orthorhombic ordered CdCl1.5Br0.5 [Pmm2] by rVV10 -> formation energy from the elements -1.20 eV per atom
tetragonal Sn4CdSe5 [I4/m] by PET-OMAD-S (machine-learned potential) -> formation energy from the elements -0.45 eV per atom
Ni2CoGa [F-43m] by DFT (LDA) (remark: doubtful: it includes the strain energy of another functional's geometry) -> formation energy from the elements -0.15 eV per atom
triclinic GaAl4PN4 [P1] by DFT-PBEsol -> formation energy from the elements -1.00 eV per atom
VPt2 [Cmcm] by DFT (LDA) (remark: doubtful: it includes the strain energy of another functional's geometry) -> formation energy from the elements -0.52 eV per atom; vs experiment: VPt2 (Immm): formation enthalpy = -111.6 kJ/mol (direct synthesis calorimetry at 1473 K)
Hg4S3Se [Pmn21] by DFT (LDA) (remark: doubtful: it includes the strain energy of another functional's geometry) -> formation energy from the elements -0.21 eV per atom
tetragonal Zn2SnS4 [I-4] by DFT (LDA) -> formation energy from the elements -0.71 eV per atom
monoclinic FeRu3 [C2/m] by MACE-MPA-0 (machine-learned potential) (remark: not the ground state) -> formation energy from the elements 0.14 eV per atom
orthorhombic Hf4CN [Cmmm] by mBEEF (remark: doubtful: it includes the strain energy of another functional's geometry) -> formation energy from the elements -0.99 eV per atom
hexagonal BaSiTeO6 [P-6c2] by mBEEF -> formation energy from the elements -2.40 eV per atom
trigonal SrZrP2O8 [P-3] by SevenNet-l3i5 (machine-learned potential) -> formation energy from the elements -2.79 eV per atom
YCo2SiP [I4mm] by hybrid DFT (HSE06) -> formation energy from the elements -0.90 eV per atom
orthorhombic BaCdAg2Zn [F222] by r2SCAN+SOC -> formation energy from the elements -0.19 eV per atom
tetragonal Sr2CoAuC [P4/mmm] by r2SCAN-L -> formation energy from the elements -0.26 eV per atom
trigonal ordered Hf0.5Ti1.5CAs [P3m1] by OFR2 (remark: doubtful: it includes the strain energy of another functional's geometry) -> formation energy from the elements -1.03 eV per atom
BaTiMnAs2O [Pmmm] by DFT (r2SCAN) -> formation energy from the elements -1.54 eV per atom